With r²SCAN+rVV10, we obtain for HfO3Rb2 [Cmcm, orthorhombic] a magnetic moment of 0.0 μB/atom.

Calculations on Mg24Pt16Zn9 [R3m, rhombohedral] with DFT (r2SCAN) yield a volume of 17 Å³/atom.

With r²SCAN+rVV10, we obtain for the (110) face of Al2CdP4Si [I-4, tetragonal] (remark: may be polar) a surface energy of 1.1 J/m2.

Calculations on BaSrCaMgSi2O8 [P3m1] with DD-RSH-CAM with spin-orbit coupling yield a calculated band gap of 8.5 eV.

Calculations on vanadia (V2O5) [C2/m, monoclinic] with r²SCAN+D4 yield a calculated least direct gap of 1.08 eV. As measured, V2O5 (Pmmn) has a smallest direct gap of 2.3 eV (powder, diffuse reflectance).

Calculations on Mg2O4Pd [Cm, monoclinic] with hybrid DFT (HSE06) yield a calculated least direct gap of 2.15 eV and a calculated band gap with spin-orbit coupling of 1.90 eV.

Calculations on BiF3In2O3 [P2/c, monoclinic] with r²SCAN+rVV10 yield a magnetic moment of 0.0 μB/atom.

Calculations on BCPSi [R3m, rhombohedral] with r²SCAN+rVV10 yield a calculated band gap of 0.9 eV.

Calculations on SSe2Zn3 [Cmc21, orthorhombic] with r²SCAN+rVV10 yield a formation energy of -0.9 eV/atom.

With DFT (r2SCAN), we obtain for As2Ga2KSi4Zr8 [Cmmm, orthorhombic] a formation energy of -1.0 eV/atom.

With r²SCAN+rVV10, we obtain for the (110) surface of Zn4Be12Se15 [I-43m] a surface energy of 0.6 J/m2.

With r²SCAN+U+rVV10, we obtain for CuSO4 [P-1] a largest atomic moment of 0.72 μB, a magnetisation of 0.00 T and a lead of parallel spins over the best other order of -9 meV per magnetic atom. When CuSO4 (Pnma) is measured, the ordered moment is 1 μB (for Cu, roughly, by neutron diffraction).

With DFT (r2SCAN), we obtain for Ba6La3Cu6Ta3O25 [Pmm2] a largest atomic moment of 0.57 μB, a magnetisation of 0.00 T, a size of the spin polarisation at Fermi level of 0.00 % and a lead of parallel spins over the best other order of -46 meV per magnetic atom.

With DFT (r2SCAN), we obtain for TiNi2Pt [Cmcm] a formation energy of -0.7 eV/atom.

With r²SCAN+rVV10, we obtain for B2Co2La [I4/mmm, tetragonal] a shear modulus of 90 GPa and a Young's modulus of 224 GPa.

Calculations on tellurium(VI) oxide (TeO3) [Fd-3m, cubic] with r²SCAN+rVV10 yield a density of 4.69 g/cm³, an energy above competing phases of 62 meV/atom and a cohesive energy of 3.71 eV/atom. As measured, TeO3 (R-3c) has a density of 5.07 g/cm³.

With DFT (r2SCAN), we obtain for Co4CsGe2P2Th [P4/mmm, tetragonal] a density of 6.97 g/cm³, an energy above competing phases of 74 meV/atom, a cohesive energy of 4.52 eV/atom and a states at Fermi level of 0.33 per eV per atom.

With r²SCAN+rVV10, we obtain for Ti4Ge7TcF32 [Pm] a formation energy of -2.8 eV/atom.

With DFT (r2SCAN), we obtain for Pd7Te [Fm-3m, cubic] a bulk modulus of 168 GPa.

With DFT (r2SCAN), we obtain for Al2N6W3 [P63/mcm, hexagonal] a mean linear thermal expansion at 300 K in the full quasi-harmonic approximation by r2SCAN of 4.7 10⁻⁶/K, a share of the positive part of the expansion at 300 K that modes with a negative Grüneisen parameter cancel, by r2SCAN of 0.00 %, a lowest thermal expansion in any direction at 300 K by r2SCAN of 4.4 10⁻⁶/K and a highest thermal expansion in any direction at 300 K by r2SCAN of 5.1 10⁻⁶/K.

Calculations on HNTh [Pnma, orthorhombic] with DFT (r2SCAN) yield a calculated least direct gap of 2.77 eV.

Calculations on Cu2O4W [Cmc21, orthorhombic] with r²SCAN+U yield a shear modulus of 34 GPa and a Young's modulus of 90 GPa.

With hybrid DFT (HSE06), we obtain for BiLa3MgO4 [I4mm, tetragonal] a calculated least direct gap of 0.83 eV.

Calculations on LuB3C3 [P-62m] with DFT (r2SCAN) yield a formation energy of -0.4 eV/atom.